Simulation summary

GW (G0W0@HSE06) predicts that SbN9 [R-3] (P = 0.5 GPa) has a computed E_g^dir of 5.191 eV and an optical transition energy (median) of 8.242 eV.
PET-OMat-S (machine-learned potential) gives the Co-Pd-Ni compound Co2Pd2Ni3 [Imm2] a Hill shear modulus of 79.15 GPa, an isotropic Young's modulus in the Voigt–Reuss–Hill (VRH) scheme of 205.9 GPa, a Poisson's ratio (Hill) of 0.301, an aggregate compressional wave velocity V_P of 5.312 km/s, a polycrystalline shear wave velocity of 2.834 km/s and a θ_D from the mean sound velocity of 409.5 K.
evGW0@r2SCAN predicts that dolomite CaMgC2O6 [R-3] (+1.6% [11-20] uniaxial strain, lateral dimensions fixed) has a computed E_g^dir of 9.752 eV.
SevenNet-0 (machine-learned potential) gives Sb3Se3O [P63/m] a formation enthalpy of -0.4 eV per atom.
r2SCAN+rVV10 gives the Nb-W-Mo compound Nb2WMo5 [Imm2] a near-Fermi-level density of states (DOS, window half-width ≈ 0.2 eV) of 0.448 states/eV per atom.
HSE06 hybrid DFT gives Sn2Te3 [R-3m] (+3% biaxial strain in the (0001) plane) a computed band gap E_g of 0.0 eV.
SevenNet-l3i5 (machine-learned potential) predicts that the calcium titanium selenide Ca2TiSe4 [Cmmm] (remark: without LO-TO splitting) has a top zone-centre optical mode of 242 cm⁻¹.
HSE06 hybrid DFT predicts that the barium copper oxide BaCu2O2 [I41/amd] (uniaxial strain ε = +3% along [001]) has a cell volume per atom of 17 Å^3/atom. In the lab, unstrained BaCu2O2 (I41/amd) shows a volume of 16.48 Å³/atom (diffraction).